DFT results

| formula | space group | method | result | experiment |
|---|---|---|---|---|
| SrAlTaO5 | C2/c, No. 15 | DFT-r2SCAN | LTC in the direction of easiest heat flow at 300 K from the phonon Boltzmann equation at the r2SCAN level 5.85 W/mK | - |
| Y3NiGe2(001) surface | Pnma, No. 62 | r2SCAN+rVV10 | work function 3.56 eV | - |
| monoclinic CaGe2O5 | - | r2SCANh | E_form -2.29 eV per atom | - |
| antiperovskite Pr3InN | Pm-3m | DFT-r2SCAN | mean atomic volume 26.2 Å^3/atom | volume 25.14 Å³/atom (diffraction) |
| cubic HgTe(211) surface | F-43m, No. 216 | DFT-PBEsol | surface energy 0.23 J/m² | - |
| HgBeSe2 | I-42d, No. 122 | DFT-r2SCAN | volumetric mass density 6.82 g/cm³; energy relative to competing phases 30 meV atom⁻¹; E_coh per atom 2.90 eV per atom | - |
| Y3GeN2 | P63/mmc | DFT-r2SCAN | RMS Fermi velocity vF,rms 6.70 10⁵ m/s; intraband plasma frequency for a-axis polarisation 4.07 eV; plasma energy along the b direction 4.07 eV; plasma energy along the c direction 1.31 eV | - |
| Ag2SiSe3 | Cc, No. 9 | DFT-HSE06 | calculated VBM–CBM gap 2.01 eV | - |
| Sc2TlP | R-3m, No. 166 | DFT-HSE06 | E_form -1.02 eV per atom | - |
| ordered TiSn1.5Si0.5 | Pmma, No. 51 | DFT-r2SCAN | bulk modulus K 91 GPa | - |
| Ba4CaCu2O6(CO3) | Amm2 | r2SCAN+U+rVV10 | E_form -2.38 eV per atom | - |
| Ti2V2C3 | C2/m, No. 12 | DFT-r2SCAN | volumetric mass density 5.14 g/cm³; energy relative to competing phases -8 meV atom⁻¹; E_coh per atom 6.74 eV per atom; density of states at the Fermi level 0.38 per eV per atom | - |
| TiNb5(110) surface | Cmmm, No. 65 | DFT-r2SCAN | work function 3.82 eV | - |
| ordered Ba0.5Ca0.5F2 | Cmc21, No. 36 | r2SCAN+rVV10 | net spin moment 0.00 μB/atom | - |
| MgCd4TeS4 | I-4, No. 82 | DFT-HSE06 | calculated VBM–CBM gap 2.29 eV | - |
| Li3CuFe2O6 | C2/m, No. 12 | r2SCAN+U | MFP above which phonons contribute half of κL at 300 K from the Boltzmann transport equation with r²SCAN+U 21.5 nm; four-phonon contribution to the total scattering rate of heat-carrying phonons at 300 K (BTE, r2SCAN+U) 9.2 % | - |